{"compound": "CdZn5Te6", "space_group": "C222", "method": "MACE-MPA-0 (machine-learned potential)", "remark": "without LO-TO splitting", "highest phonon wavenumber at q = 0 (without LO–TO splitting) [cm-1]": 176}
{"compound": "HgZn3S2Se2", "space_group": "P3m1", "method": "PET-OMAD-S (machine-learned potential)", "remark": "without LO-TO splitting", "highest phonon wavenumber at q = 0 (without LO–TO splitting) [cm-1]": 312}
{"compound": "LiCrAsCl", "space_group": "P3m1", "method": "MACE-MPA-0 (machine-learned potential)", "remark": "without LO-TO splitting", "highest phonon wavenumber at q = 0 (without LO–TO splitting) [cm-1]": 273}
{"compound": "silver indium telluride", "space_group": "R3m", "method": "PET-MAD-S 1.6 (machine-learned potential)", "remark": "without LO-TO splitting", "highest phonon wavenumber at q = 0 (without LO–TO splitting) [cm-1]": 185, "measured": "AgInTe2 (I-42d): highest zone-centre phonon = 168 cm⁻¹ (far-infrared reflectivity)"}
{"compound": "MgCu2-type YPt2", "method": "CHGNet 0.3.0 (machine-learned potential)", "remark": "without LO-TO splitting", "highest phonon wavenumber at q = 0 (without LO–TO splitting) [cm-1]": 187}
{"compound": "MgGeSi2O7", "space_group": "C2", "method": "MACE-MPA-0 (machine-learned potential)", "remark": "without LO-TO splitting", "highest phonon wavenumber at q = 0 (without LO–TO splitting) [cm-1]": 1055}
{"compound": "K2TaNbO6", "space_group": "P4/mmm", "system": "+1.2% shear strain between [100] and [001]", "method": "DFT-PBEsol", "remark": "without LO-TO splitting", "highest phonon wavenumber at q = 0 (without LO–TO splitting) [cm-1]": 819}
{"compound": "HgZnS2", "space_group": "P3m1", "method": "DFT (LDA)", "remark": "without LO-TO splitting", "highest phonon wavenumber at q = 0 (without LO–TO splitting) [cm-1]": 338}